{"compound": "tetragonal SiO2", "space_group": "#122", "method": "hybrid DFT (HSE06)", "calculated minimum direct band gap [eV]": 7.47, "experimental value": "SiO2 (P42/mnm): optical gap = 8.75 eV (single crystal, 290 K, optical absorption threshold)"}